Calculated properties

Calculations on HfTeF2 [P4/mmm] (+1% (001) biaxial strain) with PET-MAD-S 1.6 (machine-learned potential) yield a lowest q = 0 optical phonon frequency ν_opt (minus sign if imaginary) of 43.08 cm-1.
Calculations on ScGaN2 [P4/mmm] with HSE06 yield a computed band gap of 0.67 eV.
With PBE, we obtain for ferroelectric lithium metaniobate [R3c] (uniaxially strained by +1.2% along [0001]) (remark: doubtful) an effective mass of electrons of 1.15 m0.
In the lab, Ag (Fm-3m) shows a shear modulus of 28 GPa (approximate), a Young's modulus of 76 GPa (fcc, annealed), a C11 of 122 GPa (cubic, 298 K) and a C12 of 93.4 GPa (single crystal, 293 K). Calculations on Ag (metallic silver) [Fm-3m] with PBEsol yield a density of states within about 0.2 eV of the Fermi energy of 0.263 states/eV per atom, an average band velocity magnitude at EF of 14.16 10⁵ m/s, a Voigt–Reuss–Hill shear modulus of 34.89 GPa, a Young's modulus E in the Hill approximation of 95.40 GPa, an elastic constant C11 of 144.3 GPa and an elastic constant C12 of 107.2 GPa.
Calculations on a sheet of Ge3S4Se2 with HSE06@PBE (remark: doubtful) yield an ionisation energy of 6.10 eV.
Calculations on HfZrV2O8 [C222] with PBEsol yield a formation energy from the elements of -2.93 eV per atom.
Experiment gives CdP2 (P43212) a band gap of 2.06 eV (single crystal, 300 K). With PBE0@PBE, we obtain for CdP2 [I4122] a computed minimum direct energy gap of 2.736 eV.
Calculations on Pb2ScTaO6 (lead scandium tantalum oxide) [Amm2] with PBE yield a crystal density of 8.586 g/cm3, a ⟨dNN⟩ of 2.057 Å, a cell length a of 8.183 Å, a cell length b of 5.849 Å, a unit-cell edge length c of 5.950 Å and a ⟨dNN⟩ (Sc site, 6-fold coordination) of 2.119 Å.
With PBE, we obtain for Cd2SbI [R-3m] a density of states within about 0.2 eV of the Fermi energy of 0.302 states/eV per atom and an average band velocity magnitude at EF of 6.931 10⁵ m/s.
Calculations on HfSiO4 (hafnium(IV) silicate) [Cmmm] (-2% (001) biaxial strain) with PBE yield a strain-induced change in total energy of 12.46 meV/atom and an average in-plane stress (tensile positive) of -9.581 GPa.
With HSE06@PBE, we obtain for Li6ZnO4 [P4_2/nmc] ((001)-plane biaxial strain: +1.5%, cell clamped out of plane) a computed minimum direct energy gap of 5.127 eV.
Calculations on Na2OsS4 [P-62m] with PBEsol (remark: doubtful: it includes the strain energy of another functional's geometry) yield a formation energy from the elements of -0.43 eV per atom.
Calculations on Al2PCl2Br [P2/m] with PBE+D3(BJ) (remark: without LO-TO splitting) yield a maximum zone-center phonon frequency (no LO-TO splitting) of 539 cm-1.
Calculations on InGa3P4 [Cm] with GFN1-xTB (tight binding) yield a Voigt–Reuss–Hill shear modulus of 36.17 GPa, a Young's modulus E in the Hill approximation of 92.79 GPa, a Poisson's ratio (Hill) of 0.283, a HV (empirical estimate) of 5.461 GPa, a longitudinal acoustic velocity (polycrystalline average) of 5.457 km s⁻¹ and a polycrystalline shear wave velocity of 3.002 km s⁻¹.
With PBE, we obtain for wurtzite HgSe [P63mc] (on the lattice of CdSe) a lowest q = 0 optical phonon frequency ν_opt (minus sign if imaginary) of 18.93 cm-1.
Calculations on alpha-lithium metagallate (uniaxially strained by +2.4% along [11-20]) with PBEsol yield a strain-induced change in total energy of 4.033 meV/atom and a σ_uniaxial (tensile > 0) of 6.251 GPa.
With HSEsol, we obtain for CdHgSe2 [R3m] ((0001)-plane biaxial strain: -3%, cell clamped out of plane) a computed band gap of 0.50 eV.
Calculations on BiSbAs2O10 [P-1] with MACE-MPA-0 (machine-learned potential) yield a B0 of 55 GPa.
Calculations on MgZnO2 [P3m1] (+1% (0001) biaxial strain) with PBE yield a strain-induced change in total energy of 1.546 meV/atom and an average in-plane stress (tensile positive) of 1.919 GPa.
Calculations on InAlAsSb [Pmm2] (+2.4% biaxial strain in the (001) plane) with PBE yield a cell length a of 4.449 Å, a cell length b of 4.492 Å, a unit-cell edge length c of 6.031 Å, a crystal density of 4.662 g/cm3, a ⟨dNN⟩ of 2.636 Å and a minimum first-shell coordination distance d_min of As of 2.571 Å.
Calculations on Co2AgAu [P-6m2] (uniaxially strained by +1.5% along [1-100]) with EAM (force field) yield a strain-induced change in total energy of 1.289 meV/atom and a σ_uniaxial (tensile > 0) of 1.935 GPa.
Calculations on VGeSi [Fdd2] with r2SCAN yield a density of states within about 0.2 eV of the Fermi energy of 0.541 states/eV per atom.
Calculations on Nb2CN [P4/nmm] with r2SCAN yield an average volume per atom of 11.0 Å3/atom.
With Vashishta (force field), we obtain for zinc-blende InP [F-43m] (+1.6% uniaxial strain along [001]) a strain-induced change in total energy of 1.245 meV/atom and a σ_uniaxial (tensile > 0) of 1.003 GPa.
When MoTe2 (P63/mmc) is measured, the volume is 24.96 Å³/atom (diffraction). With PET-OMat-S (machine-learned potential), we obtain for MoTe2 [Pa-3] an average volume per atom of 25.5 Å3/atom.
With r2SCAN, we obtain for Zr4HfCN4 [R3m] an average volume per atom of 12.2 Å3/atom.
With PBEsol, we obtain for Ru3NiSi4 [Pm] a ⟨dNN⟩ (Ru site, 10-fold coordination) of 2.609 Å.
Calculations on Mo3ReS8 [Pmm2] (-1% (010) biaxial strain) with r²SCAN+D3(BJ) yield a cell length a of 3.131 Å, a cell length b of 12.35 Å, a unit-cell edge length c of 5.444 Å, a crystal density of 5.764 g/cm3, a ⟨dNN⟩ of 2.386 Å and a minimum first-shell coordination distance d_min of Mo of 2.393 Å.
Calculations on MoVS3Se [P3m1] (uniaxially strained by +0.75% along [1-100]) with vdW-DF2 yield a density of states within about 0.2 eV of the Fermi energy of 0.180 states/eV per atom, a degree of spin polarisation around EF of -50.60 % and a max. atomic spin moment ms of 0.932 μB.
Calculations on low cristobalite (silicon(IV) oxide) with PBEsol yield an energy relative to the P3121 phase of -1.52 meV/atom.
Calculations on δ′-dititanium nitride ((100)-plane biaxial strain: -1.5%, cell clamped out of plane) with GFN1-xTB (tight binding) yield a strain-induced change in total energy of 6.048 meV/atom and an average in-plane stress (tensile positive) of -6.541 GPa.
With PBEsol, we obtain for Na6CS [P-6m2] a formation energy from the elements of 0.15 eV per atom.